Formula  Space group  Case  Functional  Remark  Result  observed
Mo4Ag  Fmmm  (010) surface, 8.8 Å film  PBE  -  specific surface energy 2.14 J m-2  -
LaAgO2  R-3m  (11-20) surface, 7.7 Å film  HSE06@PBE  -  electron affinity 1.61 eV  -
rock-salt aluminum nitride(110)  -  4.3-Å-thick slab  r²SCAN  -  ionization potential 4.45 eV  AlN (P63mc): ionisation energy = 9.5 eV (air-exposed epitaxial film, unchanged after sputter and anneal, synchrotron ARUPS)
BiO<sub>2</sub>SSc  No. 63  -  PBEsol  doubtful: the cell and its end members may not have kept one structure  excess enthalpy over a mechanical mixture of I4/mmm Bi<sub>2</sub>O<sub>2</sub>S and I4/mmm Sc<sub>2</sub>O<sub>2</sub>S 40.82 meV per atom  -
TiVZn<sub>6</sub>  No. 123  neutral Zn-site vacancy (v<sub>Zn</sub>) (next to 2 Ti, 2 V and 8 Zn), 32-site supercell  PBE  doubtful  electronic density of states near the Fermi level (within about 0.4 eV) 0.652 states/eV per atom; spin polarisation of the electronic states near the Fermi level 0.55 %; M<sub>tot</sub> per cell 1.573 μ_B; maximum local spin moment 1.420 μ_B  -
Ta3AlC2  P63/mmc  neutral C-on-Al antisite, 48-atom cell, from the pure elements  rev-vdW-DF2  doubtful: it includes the strain energy of another functional's geometry  formation energy 4.88 eV  -
Ge<sub>4</sub>Ni<sub>2</sub>PdPt  No. 6  -  PBEsol  -  electronic density of states near the Fermi level (within about 0.4 eV) 0.341 states/eV per atom  -
tetragonal lead titanate  No. 99  -  PBE  -  volume per atom 14.1 Å³/atom  volume = 12.68 Å³/atom (298 K, diffraction)
zinc-blende indium phosphide(110)  -  22.9-Å-thick slab  PBE  doubtful: it includes the strain energy of another functional's geometry  specific surface energy 0.58 J m-2  surface energy = 0.86 J/m² (single crystal, (110) face, indentation bend fracture)
titanium tetrabromide  No. 15  S on the Br site (SBr) (1-fold site), 6.25% S substitution  PBE+D3(BJ)  -  calculated widest gap in the density of states around E<sub>F</sub> 0.910 eV; calculated highest occupied to lowest unoccupied eigenvalue gap 0.376 eV  -
hexagonal AsBr2KSn2  #187  (11-20) face, slab thickness = 6.3 Å  r²SCAN  -  specific surface energy 0.29 J m-2  -
SnGeSc2Sb2S8  C222  -  PET-MAD-S 1.6 (machine-learned potential)  -  heat of formation -0.86 eV per atom  -
PtTe  No. 166  isolated sheet, 3-layer slab  rev-vdW-DF2  -  vacuum work function 4.77 eV  -
ordered SnS<sub>1.5</sub>Te<sub>0.5</sub>(110)  No. 44  10.9-Å-thick slab  PBE  -  ⟨d<sub>NN</sub>⟩ 2.618 Å; film thickness measured between the outermost atomic centers 9.341 Å; smallest interatomic separation 2.496 Å  -
BiSbTe<sub>3</sub>  No. 11  isolated sheet, 2-layer slab  PBE+D3(BJ)  doubtful  cleavage energy 0.37 J m-2  -
GeO2  P63/mmc  -  PBE  -  heat of formation -1.42 eV per atom  GeO2 (hexagonal, P3121): formation enthalpy = -132.2 kcal/mol, or -1.911 eV/atom (298 K)